First-principles data

Q: What does DFT-PBEsol give for SnBa$_2$Te$_3$ in C2/c (under biaxial strain of +1.5% in the (001) plane)?
A: The calculated minimum direct band gap is 1.686 eV.

Experiment gives N2 (Pa-3) an optical gap of 8.5 eV (film, 6 K, VUV absorption).
Task: estimate the r²SCAN+D3(BJ) result for alpha-elemental nitrogen in Pa$\bar{3}$.
Answer: calculated minimum direct band gap 7.781 eV

Task: estimate the DFT (LDA) result for C4H20B4Cl2N2O6 in P-1.
Answer: calculated minimum direct band gap 3.784 eV

Experimentally, unstrained BaIn2O4 (monoclinic, P21/c) has a band gap of 2.8 eV (powder, diffuse reflectance).
Task: estimate the DFT-HSE06 result for BaIn2O4 in P21/m (+1.6% biaxial strain in the (100) plane, other dimensions held).
Answer: calculated minimum direct band gap 3.585 eV

Q: What does evGW@r²SCAN give for C14H14N4O6 in P-1?
A: The calculated minimum direct band gap is 5.521 eV.

Q: What does TASK give for elemental fluorine in Fmmm?
A: The calculated minimum direct band gap is 4.176 eV.

Q: What does rev-vdW-DF2 give for Ga$_2$STe$_2$ in C2/m (under +2.4% shear between [001] and [010])?
A: The calculated minimum direct band gap is 0.813 eV.

Task: estimate the DFT (LDA) result for Sn$_2$ZrS$_4$Se$_2$ in C2/m.
Answer: calculated minimum direct band gap 0.420 eV

Q: What does DFT-HSE06 give for Ca4O2TeSe in Amm2?
A: The calculated minimum direct band gap is 2.383 eV and the optical transition energy (median) is 6.538 eV.

Task: estimate the rVV10 result for ZnHg$_3$Cd$_2$S$_6$ in Cm (at a pressure of 4 GPa).
Answer: calculated minimum direct band gap 0.205 eV

Task: estimate the DD-RSH-CAM result for SrKAs in P4/nmm (fixed KSrSb cell).
Answer: calculated minimum direct band gap 1.371 eV and optical transition energy (median) 3.715 eV

Q: What does DFT-HSE06 give for ordered Hg$_{0.375}$Zn$_{0.625}$S$_{0.625}$Se$_{0.375}$ in P3m1 (under biaxial strain of -0.5% in the (0001) plane)?
A: The calculated minimum direct band gap is 0.684 eV.

Q: What does DFT-r2SCAN give for BeCaO2 in I-42d?
A: The calculated minimum direct band gap is 5.452 eV.

Task: estimate the HISS result for C$_6$H$_8$N$_8$O$_8$ in C2/m (at a pressure of 3 GPa).
Answer: calculated minimum direct band gap 2.014 eV

Task: estimate the evGW0@r²SCAN result for barium platinate in P6$_3$22.
Answer: calculated minimum direct band gap 4.423 eV

Q: What does GW (G0W0@HSE06) give for Ga$_2$Ca$_2$O$_5$ in Ima2 (+2% (001) biaxial strain, out-of-plane dimension fixed)?
A: The calculated minimum direct band gap is 4.405 eV.